Computed values

Crystal; Space group; Case; Theory; Remark; Formation enthalpy [eV per atom]; experiment
YSc₂AlN₄; Pmmm; -; PET-OMAD-S (machine-learned potential); -; -1.7; -
CrTaN2; Cm; -; DFT-LDA; "not the ground state; doubtful: it includes the strain energy of another functional's geometry"; -1.0; -
Bi2O2Te; I4/mmm; -; r²SCAN+D4; doubtful: it includes the strain energy of another functional's geometry; -1.0; -
TiSiC₂; P3m1; -; r2SCAN meta-GGA; -; -0.3; -
Ru₇Rh₃; P3m1; -; MACE-MPA-0 (machine-learned potential); -; 0.0; -
PtCu5; Cmmm; -; r2SCAN meta-GGA; -; -0.1; -
NaLiTaNbS₆; R3; -; DFT (PBE); -; -0.9; -
Hf₂CO; R3̄m; -; MACE-MPA-0 (machine-learned potential); -; -1.9; -
CuAg3I4; P-43m; -; r2SCAN meta-GGA; doubtful: it includes the strain energy of another functional's geometry; -0.4; -
alpha-quartz GeO2; P3221; -; PBE+D3; doubtful: it includes the strain energy of another functional's geometry; -1.6; formation enthalpy -550 kJ/mol (298 K, thermochemical tables)
GaNbS₂Se₂; Pm; 2D form, 1 layer thick; DFT-LDA; doubtful: it includes the strain energy of another functional's geometry; -0.6; -
Nb₄As₃P; C2; -; DFT (PBEsol); -; -0.8; -
dolomite CaMgC₂O₆; -; -; DFT-LDA; -; -2.4; formation enthalpy -2.4138 eV/atom (dolomite, 298 K)
Ru₂CoNi; Pmmm; -; DFT (PBEsol); -; 0.2; -
Mg₂SiGeN₄; Pc; -; SevenNet-l3i5+D3(BJ) (machine-learned potential); -; -1.0; -
Ge₂SeTe; Pmc2₁; 2D form, 1 layer thick; rev-vdW-DF2; -; 0.0; -
pyrite-type platinum diphosphide; Pa3̄; -; DFT (PBEsol); -; -0.8; -
Li2TaNbO6; R3; -; DFT (PBEsol); -; -2.7; -
Sc₄SeTe₄S; -; 2D form; DFT (PBE); -; -1.2; -
η-AuSn₄; Ccce; -; optB88-vdW; -; 0.0; AuSn4 (Aea2): formation enthalpy -39.5 kJ/mol (by solution calorimetry)
Ni₂GeSi; Pmn2₁; -; SevenNet-0 (machine-learned potential); -; -0.4; -
Li₃AlGa₂S₆; C2; -; PBE+D3; doubtful: it includes the strain energy of another functional's geometry; -1.0; -
hexagonal sodium bismuthide; P6₃/mmc; -; DFT (PBEsol); -; -0.4; formation enthalpy -190.5 kJ/mol
Bi3Sb3Se4Te5; Cm; sheet, 1 layer; MACE-MPA-0+D3(BJ) (machine-learned potential); -; -0.2; -
CsRbPdBr₆; F4̄3m; -; PET-OMAD-S+D3(BJ) (machine-learned potential); -; -1.3; -
ScIn3O6; R3; -; DFT (PBE); -; -2.0; -
Ni4Pt2Si3; Amm2; -; SevenNet-l3i5 (machine-learned potential); -; -0.6; -
Zn₂Cd₃SSe₂Te₂; Cm; -; PET-OMat-S (machine-learned potential); -; -0.6; -
HfZrS₄; P2/m; -; DFT (PBE); doubtful: it includes the strain energy of another functional's geometry; -1.6; -
NbMoSe₄; Cm; -; vdW-DF-cx; -; -0.8; -
MoW₂O₉; P3̄m1; -; DFT (PBEsol); -; -2.1; -
Cs₂SiAs₂; Ibam; -; MACE-MPA-0 (machine-learned potential); -; -0.5; -